Experiment gives S (orthorhombic, Fddd) a band gap of 2.6 eV. S [P3221] was studied in RS-DDH, where its calculated electronic band gap equals 3.89 eV.
Within GW (G0W0 from r2SCAN), trigonal NaLiHfF6 (sodium lithium hafnium fluoride) [#149] is found to have a calculated electronic band gap of 11.85 eV.
rhombohedral Cd3N2 (cadmium nitride) [#167] was studied in TPSS, where its calculated electronic band gap equals 0.00 eV.
Within AM05, trigonal Hf2W3VC6 (hafnium tungsten vanadium carbide) [#156] is found to have a calculated electronic band gap of 0.00 eV.
In the lab, CaIn2O4 (orthorhombic, Pnma) shows a band gap of 3.88 eV (powder, diffuse reflectance). CaIn2O4 [Fd-3m] was studied in LAK, where its calculated electronic band gap equals 2.79 eV.
Within HSEsol, Pd2Fe7 [P-31m] is found to have a calculated electronic band gap of 0.00 eV.
rhombohedral LaScSe2 (lanthanum scandium selenide) [#166] was studied in HISS, where its calculated electronic band gap equals 0.00 eV.
Within PBEsol, CaMg2Se3 [P-3m1] (on the lattice of CaMg2S3) is found to have a calculated electronic band gap of 1.95 eV.
rhombohedral CdB2GeO6 [#148] was studied in evGW0@r2SCAN, where its calculated electronic band gap equals 6.17 eV.
trigonal KLuSe2 (potassium lutetium selenide) [#164] (under biaxial strain of +1% in the (10-10) plane) was studied in HSE06, where its calculated electronic band gap equals 2.89 eV.
monoclinic Mg2ScAl3O8 (magnesium scandium aluminum oxide) [#8] was studied in PBEsol, where its calculated electronic band gap equals 3.33 eV.
SrCu2O3 [Pmmn] (-0.5% uniaxial strain along [001]) was studied in PBEsol, where its calculated electronic band gap equals 0.00 eV.
CoGa2 [P4/mmm] was studied in HSE06, where its calculated electronic band gap equals 0.00 eV.
LaYCo [Immm] (-0.8% uniaxial strain along [100]) was studied in optB88-vdW, where its calculated electronic band gap equals 0.00 eV.
Within HSE06+D3(BJ), triclinic In3GaSe4I4 [#1] is found to have a calculated electronic band gap of 2.07 eV.
Within HSE12, MgCdZn2 [I4/mmm] (on the lattice of MgAuZn2) is found to have a calculated electronic band gap of 0.00 eV.
Within HSE06, rhombohedral Zn2ScGa3O8 (zinc scandium gallium oxide) [#166] is found to have a calculated electronic band gap of 4.41 eV.
Within HSE06, monoclinic Na2SrI4 (sodium strontium iodide) [#12] is found to have a calculated electronic band gap of 4.66 eV.
Al2B2P3Sb [R3m] was studied in PBEsol, where its calculated electronic band gap equals 0.50 eV.
rhombohedral Mg3Pd3In intermetallic [#166] was studied in HSE06, where its calculated electronic band gap equals 0.00 eV.
Within CAM-B3LYP, Al3InS6 [Cm] (+1% biaxial strain in the (001) plane) is found to have a calculated electronic band gap of 6.29 eV.
Within HSE06, hexagonal Sc3NiAl3Si2 (scandium nickel aluminum silicide) [#189] is found to have a calculated electronic band gap of 0.00 eV.
Within vdW-DF3-opt2, triclinic MgZn3Ge4As8 [#1] (remark: doubtful: the gap is so narrow that the bands may be crossed or inverted) is found to have a calculated electronic band gap of 0.09 eV.
Within HSE06, ZnSiN2 [R3m] (at 2.5 GPa) is found to have a calculated electronic band gap of 2.10 eV.